First-principles data

AM05 gives TaNbN2 in P-3m1 a volume of 10.7 Å³/atom. PBEsol+DMFT predicts that half-Heusler NiErSb in F-43m, #216 (+1% (110) biaxial strain) has a largest lasting moment of a d shell in the paramagnet of 0.016 μB and a largest instantaneous moment of a d shell of 0.952 μB. Measurements on unstrained YN (Fm-3m) find a volume of 14.65 Å³/atom (diffraction). DFT (PBEsol) gives B1 YN (-0.5% (111) biaxial strain) a volume of 14.2 Å³/atom. DFT (PBEsol) predicts that Y8C2BiPb3 in Amm2, #38 has a volume of 25.8 Å³/atom. TASK gives Sn3Hf2S4Se6 in P3m1, #156 (+1.5% biaxial (0001) strain at constant perpendicular cell length) a hole mass (harmonic mean over directions) of 0.354 m_e. GFN1-xTB (tight binding) predicts that SiSn in P63mc, #186 (+2% (0001) biaxial strain) (remark: without LO-TO splitting) has a highest zone-center phonon of 344 cm-1. Experimentally, Co (P63/mmc) has a volume of 11.07 Å³/atom (diffraction). PET-OMat-S (machine-learned potential) gives hcp Co in P63/mmc a volume of 10.8 Å³/atom. LAK gives SnAgRhTi in F-43m, #216 a formation energy of -0.24 eV/atom. r2SCAN meta-GGA gives Ge3Sn8C in P3m1, #156 a volume of 28.8 Å³/atom. HLE17 predicts that ikunolite (Bi4S3) has a density of states within about 0.2 eV of the Fermi level of 0.179 states/eV per atom. optB88-vdW gives ScTa5 in Cm (at 1 GPa) a density of states within about 0.2 eV of the Fermi level of 1.118 states/eV per atom. HSE06 hybrid DFT gives CsHgTlCl6 in P312 a volume of 35.7 Å³/atom. r2SCAN meta-GGA predicts that SrGaTaO5 in C2/c (+1.5% uniaxial strain along [010]) has a calculated band gap of 4.04 eV. PET-MAD-S 1.6 (machine-learned potential) gives Ga5N2As2Sb in Cm, #8 an elastic Debye temperature of 359.0 K. SevenNet-l3i5 (machine-learned potential) predicts that Pb3WS4Se4 in R3m, #160 (remark: doubtful: it relaxed to a cell whose proportions differ from the given one's by over 8%; without LO-TO splitting) has a highest zone-center phonon of 344 cm-1. r2SCAN+rVV10 gives ZnCN2 in R-3m, #166 (uniaxially strained by +2% along [1-100], zero transverse strain) a calculated smallest direct gap of 3.626 eV. DFT (PBEsol) gives Cu4Ag3Al in Pmm2, #25 (fixed NiAg3Cu4 cell) a calculated band gap of 0.00 eV. r2SCAN meta-GGA gives niccolite (NiAs) (+0.75% (0001) biaxial strain) a strain normal to the (0001) plane of -0.620 %. DFT (PBEsol) gives kesterite-type ZnCu2GeTe4 a volume of 26.5 Å³/atom. DFT (PBEsol) predicts that NaGdSe2 in R-3m has a magnetic moment of 1.75 μB/atom. DFT-LDA predicts that Sr2C3 in Pnnm, #58 (remark: doubtful: it includes the strain energy of another functional's geometry) has a formation energy of -0.01 eV/atom. HSE06 hybrid DFT gives Nb5ZrC4 in P3m1, #156 a formation energy of -0.53 eV/atom. HSE06 hybrid DFT gives W2Nb3 in C2/m, #12 (fixed V3W2 cell) a calculated band gap of 0.00 eV. DFT (PBEsol) predicts that Cd3Zn2Te4Se in Cm has a hole mass (harmonic mean over directions) of 0.148 m_e.